Compound & Space group & Case & lab value & Method & Result \\
\hline
marcasite-type iron diselenide & - & -2.4% isotropic strain within the (100) plane & - & WC & theoretical smallest direct gap 0.909 eV \\
HfSiC2 & #156 & -0.8% isotropic strain within the (0001) plane & - & TASK & electron effective mass 0.34 electron masses \\
LiZnN & F-43m & - & volume 9.67 Å³/atom (diffraction) & DFT-PBEsol & volume 9.6 Å³ per atom \\
rock-salt HfN & Fm-3m & - & formation enthalpy -369.3 kJ/mol (298 K) & PET-OMAD-S (machine-learned potential) & formation energy -1.94 eV per atom \\
LiF & Fm-3m & at 6 GPa & LiF (Fm-3m) at ambient pressure: thermal conductivity 0.1 W/(cm K) (273 K, lattice part, isotopically pure 7Li) & DFT-PBEsol & mean lattice thermal conductivity at 300 K 24.37 W/(m K); mean lattice thermal conductivity at 300 K with a single isotope of each element 24.64 W/(m K) \\
cadmium(II) telluride (CdTe) & - & +1.5% isotropic strain within the (001) plane & unstrained CdTe (zincblende, F-43m): hole mass 0.66 m_e (77 K) & SCAN & hole mass (harmonic mean over directions) 0.177 m_e; energy relative to the unstrained cell 2.147 meV/atom; mean in-plane stress, positive in tension 0.569 GPa \\
fluorite-type PtGa2 & #225 & +2% biaxial (110) strain at constant perpendicular cell length & - & DFT (LDA) & density of states within about 0.2 eV of the Fermi level 0.410 states/eV per atom; mean Fermi velocity 9.853 10⁵ m/s; mean in-plane stress, positive in tension 5.407 GPa \\
TiTaW2 & #99 & - & - & DFT-r2SCAN & lowest optical phonon at the zone centre (negative if imaginary) 108.2 cm⁻¹ \\